Calculated properties

ordered Cs1.25K0.75S0.5Se0.5 [No. 8] by DD-RSH-CAM → computed direct gap Eg,dir 4.084 eV
orthorhombic tridymite (SiO2) [No. 20], -3% uniaxial strain along [001] by r²SCAN → computed direct gap Eg,dir 6.369 eV [measured: unstrained SiO2 (P42/mnm): optical gap 8.75 eV (single crystal, 290 K, optical absorption threshold)]
Zn4AsPN6 [No. 8], -1% biaxial strain in the (010) plane by HSE → computed direct gap Eg,dir 4.091 eV
YCd2AsO6 [R3] by AM05 → computed direct gap Eg,dir 1.872 eV